Computed values

Calculations on Li2PbSnCl6 (space group R3) with DFT-r2SCAN yield a static relative permittivity of 17.
With DFT-PBEsol, we obtain for ordered In0.25Al0.75P0.25As0.75 (space group Pmm2, orthorhombic) (at 8 GPa) (remark: doubtful) a static relative permittivity of 12.
Calculations on ordered Cd0.25Zn0.75WO4 (space group P2, monoclinic) (on the lattice of MgZn3W4O16) with DFT-r2SCAN yield a static relative permittivity of 16.
With DFT-r2SCAN, we obtain for LiKO (space group Cmce, orthorhombic) (+0.75% shear strain between [100] and [010]) a static relative permittivity of 9.
Calculations on LaPbSbO6 (space group P312) (at 10 GPa) with BLYP yield a static relative permittivity of 15.
Calculations on ScNaTe2 (space group P6_3/mmc, hexagonal) with DFT-PBEsol (remark: doubtful) yield a static relative permittivity of 20.
With DFT-r2SCAN, we obtain for TiAl2ZnO6 (space group R3, rhombohedral) a static relative permittivity of 16.
With DFT-PBEsol, we obtain for YCdRbF6 (space group P312, trigonal) a static relative permittivity of 6.
Calculations on Zn5CdTe6 (space group P31m) with DFT-r2SCAN yield a static relative permittivity of 10.
With DFT-r2SCAN, we obtain for K3F2Cl (space group Immm, orthorhombic) a static relative permittivity of 6.
Calculations on CdMg3S2Te2 (space group Pm) with DFT-r2SCAN yield a static relative permittivity of 8.
With DFT-PBEsol, we obtain for GaNbO4 (gallium orthoniobate) (space group I-4, tetragonal) (+2% uniaxial strain along [110], other dimensions held) a static relative permittivity of 4.
With DFT-PBEsol, we obtain for KTaF6 (potassium hexafluorotantalate(V)) (space group R-3, rhombohedral) (on the lattice of TlTaF6) a static relative permittivity of 5.
With DFT-r2SCAN, we obtain for PdRb2H6 (space group Fm-3m, cubic) (at 3 GPa) a static relative permittivity of 5.
With r²SCAN+D4, we obtain for CaRbH2F (space group P4/mmm, tetragonal) a static relative permittivity of 10.
Calculations on BaScTe3 (space group C2/m) with DFT-r2SCAN (remark: doubtful: it relaxed to a cell whose proportions differ from the given one's by over 8%) yield a static relative permittivity of 17.
With DFT-PBEsol, we obtain for Ag3LiNa2C6 (space group R32, rhombohedral) a static relative permittivity of 5.
Calculations on RhAg2KF6 (space group R-3, rhombohedral) (on the lattice of RbAg2RhF6) with DFT-r2SCAN yield a static relative permittivity of 7.
Calculations on CuAlSe2 (copper aluminum selenide) (space group P6_3/mmc, hexagonal) with DFT-PBEsol (remark: doubtful) yield a static relative permittivity of 11. Measurements on CuAlSe2 (I-42d) find a static permittivity of 8.28 (in the basal plane, polarised infrared reflectivity).
Calculations on MgMoO4 (magnesium molybdate) (space group Cmcm, orthorhombic) with DFT-PBEsol yield a static relative permittivity of 7. As measured, MgMoO4 (C2/m) has a static permittivity of 7.07 (ceramic, at microwave frequency).
With DFT-PBEsol, we obtain for ZnLiNaSe2 (space group Cm, monoclinic) (remark: doubtful) a static relative permittivity of 11.
With DFT-r2SCAN, we obtain for 4H-zinc monosulfide (-2% uniaxial strain along [11-20]) a static relative permittivity of 8. As measured, unstrained ZnS (F-43m) has a static permittivity of 8.9 (300 K, oscillator fit to infrared reflectivity).
Calculations on AlNaSe2 (space group R-3m, rhombohedral) with DFT-PBEsol yield a static relative permittivity of 14.
Calculations on chalcopyrite ZnSiP2 (space group I-42d) (-3% uniaxial strain along [110], other dimensions held) with DFT-r2SCAN yield a static relative permittivity of 11. When unstrained ZnSiP2 (I-42d) is measured, the static permittivity is 11.52 (average over crystal directions).